Computed values

crystal & space group & case & functional & remark & result & experiment \\
\hline
Mn2Ga2S5 & P-3m1 & - & LDA & not the ground state; doubtful: the moment doesn't fit the electron count, so bands are partly filled on this k-mesh & largest on-site spin moment 4.598 Bohr magnetons & - \\
Hf$_5$RuRh$_4$ & - & film, in (110) orientation,, ≈9 Å thick, Rh → Ni substitution at the outermost Rh sites & vdW-DF2 & - & E$_{vac}$ − E$_F$ 3.52 eV & - \\
orthorhombic FeCoB & Ima2 & - & MS-PBEl & - & density of states within about 0.4 eV of the Fermi energy 0.565 states/eV per atom; spin polarization P close to the Fermi level -41.92 %; largest on-site spin moment 2.385 Bohr magnetons & - \\
ZrS3 & P21/m & Cu substituting for S (site 1 of 3), 1 in 24 & LDA & doubtful & calculated width of the largest electronic gap close to E$_F$ 0.711 eV & undoped ZrS3 (P21/m): band gap = 1.91 eV \\
SrCa2WN4 & Pmn21 & neutral N vacancy (site 1 of 3), 32-atom cell, from the pure elements & PBEsol & - & defect formation energy 3.61 eV & - \\
tetragonal Cs$_2$SnCl$_4$I$_2$ & I4/mmm & - & SCAN+rVV10 & doubtful: it includes the strain energy of another functional's geometry & enthalpy of formation -1.62 eV atom⁻¹ & - \\
t-LaVO$_4$ & - & Au-for-vanadium substitution (Au$_{\mathrm{V}}$), 1/6 substitution & HSE06 & - & calculated width of the largest electronic gap close to E$_F$ 1.560 eV; calculated gap between the highest occupied and lowest unoccupied levels 1.560 eV; M$_{tot}$ per cell 2 Bohr magnetons; largest on-site spin moment 0.391 Bohr magnetons & LaVO4 (P21/c): optical gap = 3.4 eV (roughly, from a Tauc plot that assumes an indirect gap, at room temperature, by diffuse reflectance, on a polycrystal) \\
orthorhombic PdAu$_2$Al$_6$ (001) surface & Immm & 19.0 Å thick film & MS0 & doubtful: it includes the strain energy of another functional's geometry & γ$_{surf}$ 1.37 J m-2 & - \\
hexagonal Ca$_2$NI & P6$_3$/mmc & - & r2SCAN & - & a-axis lattice constant 3.805 Å; c-axis length 14.51 Å & - \\
monoclinic CrAlSe$_3$ & P2$_1$/m & isolated sheet, 1L & revTPSS & - & calculated band gap 1.02 eV & - \\
TiMnRhCo & F-43m & (110) surface, 8.4 Å film & BEEF-vdW & doubtful & E$_{vac}$ − E$_F$ 4.64 eV & - \\
monoclinic Sr$_2$ZnO$_3$ (001) surface & C2/c & 5.9 Å thick film & r2SCAN & - & γ$_{surf}$ 1.13 J m-2 & - \\